Compound, Space group, Case, experiment, Functional, Remark, Result
silver chromium disulfide (AgCrS2), C2/m, -, AgCrS2 (R3m): volume 18.11 Å³/atom (diffraction), GGA-PBEsol, -, average volume per atom 18 Å^3/atom
Zn5Mg2O7, R3m, -, -, mBJ, -, hole effective mass (harmonic mean over directions) 1.402 m_e
Sn4CuAs3, P-6m2, -, -, PET-OMAD-S (machine-learned potential), -, formation energy from the elements 0.1 eV atom⁻¹
Li8Te3O, Pm-3m, -, -, MACE-MPA-0 (machine-learned potential), without LO-TO splitting, top zone-centre optical mode 444 cm^-1
LaNaPI, P4/mmm, -, -, PBE+D3, -, Voigt–Reuss–Hill shear modulus 27.40 GPa; Young's modulus (Voigt–Reuss–Hill average) 68.84 GPa; elastic modulus C11 99.78 GPa; elastic modulus C12 49.34 GPa; elastic modulus C13 11.12 GPa; elastic modulus C33 89.30 GPa
thiospinel Ni2CoS4, -, -, -, r²SCAN, -, DOS near EF (about ±0.4 eV) 0.485 states/eV per atom
aluminum sulfide (Al2S3), R-3c, +1.5% isotropic strain within the (0001) plane, -, GGA-PBE, -, strain-induced change in total energy 4.924 meV atom⁻¹; avg. in-plane stress (+ = tension) 2.990 GPa
ZnPbTe2, -, nanosheet, -, PBE0@PBE, -, calculated smallest valence-to-conduction band gap at the same k-point 2.563 eV
Ca2SbF, P4/mmm, -, -, RPBE, -, formation energy from the elements -2.1 eV atom⁻¹
rutile germanium dioxide, P42/mnm, -0.5% isotropic strain within the (001) plane, "unstrained GeO2 (rutile, P42/mnm): a = 4.39, c = 2.86 Å; unstrained GeO2 (α, tetragonal, P42/mnm): density 6.239 g/cm³ (293 K)", GGA-PBEsol, -, unit-cell edge length a 4.404 Å; lattice parameter c 2.896 Å; crystal density 6.186 g/cm3; nearest-neighbor distance averaged over all atoms 1.886 Å; shortest bond length from Ge to its first coordination sphere 1.886 Å; longest Ge bond length in the first coordination shell 1.905 Å
Ge2HfN4, Cc, -, -, PET-OMat-S (machine-learned potential), -, formation energy from the elements -0.5 eV atom⁻¹
SnGe2S3, P3m1, -, -, GGA-PBE, -, wavenumber of the lowest-lying optical phonon at the Brillouin zone centre (negative if imaginary) 53.91 cm^-1